compound  symmetry  system  functional  remark  calculated band gap [eV]  expt.
SiGe5N8  Pm  -  PBEsol  -  2.54  -
MgGeN2  P3m1  +1.6% uniaxial strain along [0001], other dimensions held  PW91  -  0.00  MgGeN2 (Pna21): band gap 4.28 eV (film, optical transmittance)
TaSbO5  Cmmm  at 20 GPa  r2SCAN  -  1.48  -
LuTaO4  Pmn21  -  PBEsol  doubtful  4.35  -